Computed values

We ran r2SCAN on beta-cristobalite SiO2 (I-42d) and found that its atomic volume is 15.0 A^3/atom. Experimentally, SiO2 (P3221) has a volume of 12.56 Å³/atom (298 K, diffraction).